[Tersoff (force field)] 8H-SiC in P63mc, started as P63mc (form 2): V/N = 10.1 Å3/atom; vs expt.: volume = 10.34 Å³/atom (8-layer polytype, diffraction)
[MACE-MPA-0+D3(BJ) (machine-learned potential)] GaBP2 in P3m1, no. 156, +3% (0001) biaxial strain: V/N = 15.8 Å3/atom